Calculated properties

Formula	Symmetry	System	measured	Functional	Volume per atom [Å³/atom]
zinc-blende GaSb	F-43m	at 2 GPa	-	LDA	26.8
GaAs (gallium arsenide)	-	-2% equibiaxial strain in (001)	unstrained GaAs (F-43m): volume 22.59 Å³/atom (diffraction)	r²SCAN+D3(BJ)	22.1
Cu (copper)	-	-	volume 11.81 Å³/atom (diffraction)	PBE	11.9
B2 LiMg	Pm-3m	-	-	PBEsol	19.9
Sm-type lithium	-	-	volume 21.06 Å³/atom (20 K, diffraction)	r2SCAN	20.7
B2 CaCd	-	-	-	r2SCAN	27.9
LaI	P63/mmc	-	volume 32.46 Å³/atom (diffraction)	PBE	33.7
CdAg	Pm-3m	-	volume 18.46 Å³/atom (diffraction)	PBEsol	18.2
half-Heusler TiPtGe	F-43m	-	-	LDA	16.9
C (carbon)	Fd-3m	-	volume 5.67 Å³/atom (303 K, diffraction)	LDA	5.5
cubic zinc sulfide	-	under uniaxial strain of -1.6% in the [111] direction	unstrained ZnS (F-43m): volume 19.09 Å³/atom (diffraction)	PBE+D3(BJ)	19.7
TlBiTe2 (thallium bismuth telluride)	C2/m	-	-	rev-vdW-DF2	36.2